## CsCl-type AgCd, in the unit cell of MgAg
GGA-PBE results
remark: without LO-TO splitting
highest Γ-point phonon frequency: 137 cm^-1

## GeTi3O8 (P312, trigonal), [0001] axis strained uniaxially by -4.5%
r²SCAN results
remark: without LO-TO splitting
highest Γ-point phonon frequency: 1074 cm^-1

## Ge2ZrSiO6 (Amm2)
MACE-MPA-0 (machine-learned potential) results
remark: without LO-TO splitting
highest Γ-point phonon frequency: 847 cm^-1

## GeSi2 (P-3m1), +1.2% biaxial strain in the (0001) plane
MACE-MPA-0 (machine-learned potential) results
remark: without LO-TO splitting
highest Γ-point phonon frequency: 411 cm^-1

## NiRuCoSi6 (P3m1, trigonal)
MACE-MPA-0 (machine-learned potential) results
remark: without LO-TO splitting
highest Γ-point phonon frequency: 358 cm^-1

## ordered Hf0.5Zr0.5O2 (P-4m2, tetragonal), [001] axis strained uniaxially by -2%
GGA-PBEsol results
remark: without LO-TO splitting
highest Γ-point phonon frequency: 677 cm^-1

## GaCoNa2O4 (C2/m, monoclinic), [010] axis strained uniaxially by +2.4%
PET-OMat-S+D3(BJ) (machine-learned potential) results
remark: without LO-TO splitting
highest Γ-point phonon frequency: 555 cm^-1

## AgK5Te3 (P-62m, hexagonal)
r²SCAN results
remark: without LO-TO splitting
highest Γ-point phonon frequency: 142 cm^-1

## monoclinic Na2CO3
GGA-PBE results
remark: without LO-TO splitting
highest Γ-point phonon frequency: 1405 cm^-1
experimental value: Na2CO3 (C2/m): highest zone-centre phonon 1425 cm⁻¹ (film, 80 K, infrared absorption)

## alpha-Ti, [1-100] axis strained uniaxially by +1.5%
PET-OMAD-S (machine-learned potential) results
remark: without LO-TO splitting
highest Γ-point phonon frequency: 225 cm^-1

## MgLu2Ga (Fm-3m)
MACE-MPA-0 (machine-learned potential) results
remark: without LO-TO splitting
highest Γ-point phonon frequency: 199 cm^-1

## SiWO4 (Cmmm, orthorhombic), in the unit cell of SiGeO4
GGA-PBEsol results
remark: without LO-TO splitting
highest Γ-point phonon frequency: 1031 cm^-1

## InCuNF (P3m1, trigonal)
WC results
remark: without LO-TO splitting
highest Γ-point phonon frequency: 571 cm^-1

## ordered Ge0.3Si0.7 (R3m, rhombohedral)
GGA-PBE results
remark: without LO-TO splitting
highest Γ-point phonon frequency: 489 cm^-1
experimental value: Ge0.3Si0.7 (alloy, Fd-3m): highest zone-centre phonon 499 cm⁻¹ (film, Raman)

## c-ZrO2, at 10 GPa
GGA-PBE results
remark: without LO-TO splitting
highest Γ-point phonon frequency: 582 cm^-1
experimental value: ZrO2 (monoclinic, P21/c) at ambient pressure: highest zone-centre phonon 757 cm⁻¹ (highest Raman-active mode, Raman spectroscopy)

## MoW2O9 (Cmmm, orthorhombic)
PET-MAD-S 1.6 (machine-learned potential) results
remark: without LO-TO splitting
highest Γ-point phonon frequency: 925 cm^-1

## PbSi7 (R3m, rhombohedral)
r²SCAN results
remark: without LO-TO splitting
highest Γ-point phonon frequency: 491 cm^-1

## Pb3Ge5 (Pm, monoclinic)
GGA-PBE results
remark: without LO-TO splitting
highest Γ-point phonon frequency: 233 cm^-1

## rock-salt VC (Fm-3m, cubic), in the unit cell of VN
GGA-PBE results
remark: without LO-TO splitting
highest Γ-point phonon frequency: 572 cm^-1

## Pt2CoSi6 (I4/mmm, tetragonal)
PET-OMat-S (machine-learned potential) results
remark: without LO-TO splitting
highest Γ-point phonon frequency: 399 cm^-1

## H2CdO2 (P-3m1, trigonal), [0001] axis strained uniaxially by -1%
r²SCAN+D3(BJ)-ATM results
remark: without LO-TO splitting
highest Γ-point phonon frequency: 3778 cm^-1
experimental value: unstrained H2CdO2 (P-3m1): highest zone-centre phonon 3607 cm⁻¹ (powder, infrared absorption)

## AlTiY2O6 (Fm-3m, cubic)
PET-OMat-S (machine-learned potential) results
remark: without LO-TO splitting
highest Γ-point phonon frequency: 819 cm^-1

## rock-salt ZrN (Fm-3m, cubic), [001] axis strained uniaxially by -2.4%
optB86b-vdW results
remark: without LO-TO splitting
highest Γ-point phonon frequency: 559 cm^-1

## L10 PtPd (P4/mmm)
EAM (force field) results
remark: without LO-TO splitting
highest Γ-point phonon frequency: 194 cm^-1